Computed values

PBEsol gives Nb substituting for Zr in ZrO2 (P42/nmc) (under -0.5% of biaxial strain in the (001) plane, 25% Nb) a total magnetization of the cell of 1 μ_B.

When CdTe (F-43m) is measured, the formation enthalpy is -102 kJ/mol (293 K). MACE-MPA-0 (machine-learned potential) predicts that hexagonal CdTe has a heat of formation of -0.49 eV per atom.

PBEsol+D3 predicts that SnMg$_{2}$O$_{4}$ (1 0 0) (Pbam) (7.8-Å-thick slab) has a theoretical smallest direct gap of 1.847 eV.

PBEsol gives CuNb (10$\bar{1}$0) (P6$_{3}$/mmc) (13.8-Å-thick slab) an E$_{surf}$ of 1.29 J/m2.

PBE+D3 predicts that an antimony atom occupying a sulfur lattice site in Zn$_{2}$SSe (R3m) (substitution level 1/7) (remark: doubtful: it includes the strain energy of another functional's geometry) has an energy of substitution of 2.94 eV.

When undoped Al2Se3 (α) is measured, the band gap is 3.1 eV. PBE0@PBE gives the neutral selenium self-interstitial in Al$_{2}$Se$_{3}$ (R3) (supercell of 30 atoms) a theoretical widest band gap in the vicinity of the Fermi level of 1.951 eV and a theoretical HOMO-LUMO energy gap ΔE$_{HL}$ of 1.951 eV.

Measurements on ZnSiO3 (phase not stated) find a formation enthalpy of -294.6 kcal/mol (298 K). MACE-MPA-0+D3(BJ) (machine-learned potential) gives ZnSiO$_{3}$ (C2/m) a heat of formation of -2.25 eV per atom.

PBEsol predicts that GaAl$_{3}$As$_{4}$ (Pm$\bar{3}$m) has a DOS within ~0.4 eV of E$_{F}$ of 0.405 states/eV per atom.

PBEsol gives the (10-10) surface of Mg5In (P-62m) (14.4 Å film) a work function of 3.50 eV.

HSE06 gives Pb$_{6}$S$_{5}$Se (1 0 0) (C2/m) (6.4-Å-thick slab) a theoretical bandgap of 0.56 eV.

In the lab, ScAlO3 (Pnma) shows a volume of 9.30 Å³/atom (293 K, diffraction). PBE gives ScAlO3 (R3c) a V/N of 10.1 Å³ per atom.

r2SCAN predicts that ZrHfN$_{2}$ (0 1 0) (C2/m) (4.8-Å-thick slab) has a DOS within ~0.2 eV of E$_{F}$ of 0.620 states/eV per atom.

Measurements on the (110) surface of K (Im-3m) find a work function of 2.39 eV (single crystal, (110) face). r2SCAN predicts that body-centered cubic K (1 1 0) (3.7-Å-thick slab) (remark: doubtful: the k-mesh, or the interpolation on it, may be too coarse) has a work function of 2.45 eV.

PBEsol gives the neutral boron self-interstitial in Ni$_{2}$B (I4/mcm) (supercell size: 24 atoms, chemical potential limit: Ni-rich) a ΔE$_{f}$ of 3.17 eV.

PBEsol gives a lithium atom occupying a magnesium lattice site in MgCNi$_{3}$ (Pm$\bar{3}$m) (doped with 12.5% lithium) (remark: doubtful) a DOS within ~0.4 eV of E$_{F}$ of 0.665 states/eV per atom.

LDA gives a 2D form of CrSiTe$_{3}$ (R$\bar{3}$) (1 layer thick) a VBM depth below vacuum of 5.25 eV.

LDA predicts that W2S3Se (Pmm2) has a theoretical widest band gap in the vicinity of the Fermi level of 0.827 eV and a theoretical HOMO-LUMO energy gap ΔE$_{HL}$ of 0.827 eV.

PBE+D3(BJ) predicts that PbGeP2 (P3m1) (remark: doubtful: the gap is so narrow that the bands may be crossed or inverted) has a theoretical bandgap of 0.06 eV.

CHGNet 0.3.0 (machine-learned potential) predicts that the (001) surface of TaSi2 (I4/mmm) (8.2 Å film) has an E$_{surf}$ of 0.65 J/m2.

r2SCAN gives GaInS$_{3}$ (C2/m) a separation of the closest pair of atoms of 2.268 angstrom.

PBEsol predicts that CoFe$_{3}$ (0 1 0) (Immm) (4.0-Å-thick slab) has a DOS within ~0.2 eV of E$_{F}$ of 1.050 states/eV per atom, a spin polarisation in the vicinity of the Fermi level of -51.06 % and a largest single-site spin moment (m$_{max}$) of 2.663 μ_B.

PBE+D3(BJ) gives Cl substituting for S (site 2 of 7) in W4S7Te (P3m1) (1 in 21) (remark: doubtful) a total magnetization of the cell of 0.360 μ_B and a largest single-site spin moment (m$_{max}$) of 0.066 μ_B.

In the lab, HfO2 (phase not stated) shows a formation enthalpy of -1113 kJ/mol (298 K). PBE predicts that rutile HfO$_{2}$ has a heat of formation of -3.60 eV per atom.

PBEsol gives Sn substituting for Sb in TiSb2 (I4/mcm) (1 in 16) (remark: doubtful: the average over energy may be far from the value at the Fermi level itself, and can even change the other way) a DOS within ~0.4 eV of E$_{F}$ of 0.439 states/eV per atom.

PBEsol gives NiPdGe$_{2}$ (1 0 0) (Pmn2$_{1}$) (3.5-Å-thick slab) a nearest-neighbor distance averaged over all atoms of 2.442 angstrom, a film thickness (nucleus to nucleus) of 2.694 angstrom and a separation of the closest pair of atoms of 2.442 angstrom.

MS2 gives NbWMoVO$_{8}$ (Pmmm) (remark: doubtful: it includes the strain energy of another functional's geometry) a heat of formation of -2.17 eV per atom.

PBE gives SiGe (Imm2) a lattice parameter a of 3.973 angstrom, a b lattice parameter of 11.89 angstrom, a c of 5.608 angstrom, a density of 3.786 g/cm^3, a nearest-neighbor distance averaged over all atoms of 2.399 angstrom and a closest contact distance among atoms other than hydrogen of 2.367 angstrom.

PBEsol predicts that the (110) surface of Ru2CoPtAl4 (P4/mmm) (6.3 Å film) has an E$_{surf}$ of 2.21 J/m2.

PBE gives PtRb$_{2}$Cl$_{3}$Br$_{3}$ (R3m) a lattice parameter a of 7.454 angstrom, a c of 18.15 angstrom, a density of 4.061 g/cm^3, a nearest-neighbor distance averaged over all atoms of 2.705 angstrom and a mean Rb–neighbor distance (12 nearest neighbors) of 3.726 angstrom.

HSE06 gives the Zn2AsBr(11-20) surface (R3m) (10.1 Å slab) a VBM depth below vacuum of 5.39 eV.

r2SCAN gives a neutral yttrium vacancy in C15 Ir$_{2}$Y (Fd$\bar{3}$m) (supercell of 24 atoms) a DOS within ~0.4 eV of E$_{F}$ of 0.736 states/eV per atom.

PBEsol predicts that Li$_{2}$GeO$_{3}$ (1 0 0) (Cmc2$_{1}$) (14.4-Å-thick slab) has an E$_{surf}$ of 0.59 J/m2.